DFT results

DFT-PBEsol run on calcium titanium vanadium oxide CaTiV2O8 (I-4m2), lattice parameters set to CaZrV2O8 values (remark: without LO-TO splitting) finished: highest Γ-point phonon frequency = 873 cm^-1
DFT-PBEsol run on calcium magnesium bismuth hydride CaMgBiH (P4/nmm) (remark: without LO-TO splitting) finished: highest Γ-point phonon frequency = 747 cm^-1
MACE-MPA-0 (machine-learned potential) run on BaSiO3 (Pm-3m), on the lattice of SrSiO3 (remark: without LO-TO splitting) finished: highest Γ-point phonon frequency = 568 cm^-1
EAM (force field) run on TaPt5 (C2/m) (remark: without LO-TO splitting) finished: highest Γ-point phonon frequency = 161 cm^-1
DFT-r2SCAN run on HfTi2Ag3 (P4/mmm), on the lattice of HfTi2Zn3 (remark: without LO-TO splitting) finished: highest Γ-point phonon frequency = 243 cm^-1
DFT-PBEsol run on In2AsN (P4/mmm), at 4 GPa (remark: without LO-TO splitting) finished: highest Γ-point phonon frequency = 275 cm^-1
GFN1-xTB (tight binding) run on ordered Al0.25Ga0.75P (P3m1) (remark: without LO-TO splitting) finished: highest Γ-point phonon frequency = 383 cm^-1
DFT-PBEsol run on CdGeP2 chalcopyrite, +0.5% isotropic strain within the (001) plane (remark: without LO-TO splitting) finished: highest Γ-point phonon frequency = 376 cm^-1
DFT-PBEsol run on InAl2Sb3 (Imm2) (remark: without LO-TO splitting) finished: highest Γ-point phonon frequency = 306 cm^-1
DFT-HSE06 run on CaPtGaAl2 (I4mm) (remark: without LO-TO splitting) finished: highest Γ-point phonon frequency = 314 cm^-1
SevenNet-0 (machine-learned potential) run on Hf-V-Co compound Hf2V3Co (R-3m), +2% axial strain in the [11-20] direction (remark: without LO-TO splitting) finished: highest Γ-point phonon frequency = 245 cm^-1
DFT-PBEsol run on ZrCoAs (F-43m), -2.4% biaxial strain in the (001) plane (remark: without LO-TO splitting) finished: highest Γ-point phonon frequency = 277 cm^-1
DFT-r2SCAN run on Ti-Cu-Ag compound Ti2CuAg3 (P-6m2), +1.5% isotropic strain within the (11-20) plane (remark: without LO-TO splitting) finished: highest Γ-point phonon frequency = 207 cm^-1
DFT-PBEsol run on AsCa2NaO (P4/mmm) (remark: without LO-TO splitting) finished: highest Γ-point phonon frequency = 453 cm^-1
DFT-r2SCAN run on scheelite-type BaO4W (remark: without LO-TO splitting) finished: highest Γ-point phonon frequency = 938 cm^-1 [measured: highest zone-centre phonon 924 cm⁻¹ (scheelite, tetragonal, powder, Raman)]
DFT-r2SCAN run on Br2Cl4Rb2Ti (I4/m), lattice parameters set to Rb2ZrCl4Br2 values (remark: without LO-TO splitting) finished: highest Γ-point phonon frequency = 331 cm^-1